Computed values

## Fe5CuSe6 [R-3, no. 148]
MACE-MPA-0 (machine-learned potential) results
formation energy: -0.1 eV/atom

## ordered Mg0.5Zn0.5Se [R3m, no. 160]
LDA results
calculated band gap: 1.5 eV

## CaGaGeH [P3m1, no. 156]
PET-OMAD-S (machine-learned potential) results
volume: 17 Å³/atom
measured: volume 17.90 Å³/atom (diffraction)

## Zn2InGa3O8 [R-3m]
PBEsol results
mean electron effective mass: 0.22 m_e